Crystal; Space group; System; experiment; Theory; Remark; Calculated smallest direct gap [eV]
Al5GaN6; P31m; (10-10) surface, 4.7 Å film; -; LDA; -; 1.987
wurtzite cadmium(II) telluride; P63mc; -; CdTe (P63mc): band gap 1.47 eV (film, UV-Vis absorption); HSE; -; 1.636
(110)-oriented zinc blende gallium(III) antimonide surface; F-43m; 8.6-Å-thick slab; bulk GaSb (sphalerite, F-43m): band gap 0.68 eV (298 K); HSE06@PBE; -; 1.596
GaInSe2; Cm; two-dimensional crystal, 2 ML; -; HSE06@PBE; -; 1.960
(100)-oriented Ga2N5Sc3 surface; C2/m; 13.9-Å-thick slab; -; LDA; -; 1.121
silicon(IV) oxide (SiO2); -; slab cut parallel to the (100) plane, thickness ≈ 13 Å; -; HSE06@PBE; -; 6.533
(0001)-oriented alpha-quartz germanium(IV) oxide surface; P3121; 7.5-Å-thick slab; bulk GeO2 (hexagonal, quartz type, P3121): band gap 6.6 eV; GGA-PBE; -; 3.098
(110)-oriented zinc blende GeSi surface; F-43m; H-passivated thin film, t = 6.0 Å; -; PW91; -; 1.638
(001)-oriented PdPtSe4 surface; P21/c; 11.8-Å-thick slab; -; HSE06@PBE; -; 1.033
GeSb2Se2Te2; R3m; two-dimensional crystal, 2 ML; -; vdW-DF-C09; doubtful: the gap is so narrow that the bands may be crossed or inverted; 0.134
(11-20)-oriented ClMg2P surface; P3m1; 4.0-Å-thick slab; -; HSE06@PBE; -; 2.982
(11-20)-oriented C2HfSi surface; R3m; 9.8-Å-thick slab; -; HSE06@PBE; -; 1.739
GaAlN2; P3m1; -; -; HSE06@PBE; -; 4.197
(001)-oriented rutile-type zirconium(IV) oxide surface; -; 6.5-Å-thick slab; bulk ZrO2 (monoclinic, P21/c): smallest direct gap 5.3 eV (electron energy loss spectroscopy); HSE06@PBE; -; 6.005
Hf4Se3S5; Cm; sheet, 2 layers; -; HSE06@PBE; -; 1.601
LaNaTe2; R-3m; -; -; HSE06@PBE; -; 2.906
Ga3In3S2Se4; Cm; two-dimensional crystal, layer number N = 1; -; HSE06@PBE; -; 2.587
InN3ScY; P3m1; -; -; PBE0; -; 3.896
In4S2SeTe; Cm; -; -; HSE06@PBE; -; 1.069
GaInSeTe; R3m; two-dimensional crystal, layer number N = 1; -; HSE06@PBE; -; 1.030
SnSiO4; Cmmm; (010) surface, 13.0 Å film; -; HSE06@PBE; -; 3.155
MoSeTe; R3m; two-dimensional crystal, 3 ML; -; LDA; doubtful: the gap is so narrow that the bands may be crossed or inverted; 0.192
(110)-oriented cubic aluminum monophosphide surface; -; 11.7-Å-thick slab; bulk AlP (zincblende, F-43m): smallest direct gap 3.62 eV (298 K); HSE06@PBE; -; 2.497
rock-salt MgS; Fm-3m; (001) surface, 7.8 Å film; -; GGA-PBE; -; 3.277